Computed values

## AlCNSi (P3m1), under biaxial strain of -3% in the (11-20) plane
vdW-DF3-opt1 results
atomic volume: 10 Å³ per atom

## TiTaMnRu (Cmm2)
PET-OMat-S (machine-learned potential) results
atomic volume: 15 Å³ per atom

## Pt2Se7TeZr2 (P3m1)
r²SCAN+D3(BJ) results
atomic volume: 24 Å³ per atom

## rutile TiO2 (P42/mnm)
rigid-ion Morse (force field) results
atomic volume: 10 Å³ per atom
observed: volume = 10.39 Å³/atom (diffraction)

## LiSc2BiO6 (R3)
WC results
atomic volume: 12 Å³ per atom

## K2Na2SeTe (P4mm)
PBEsol results
atomic volume: 31 Å³ per atom

## rubidium potassium mercury phosphide (RbKHgP) (P63mc)
HISS results
atomic volume: 32 Å³ per atom

## NOSc2 (R-3m)
LDA results
atomic volume: 11 Å³ per atom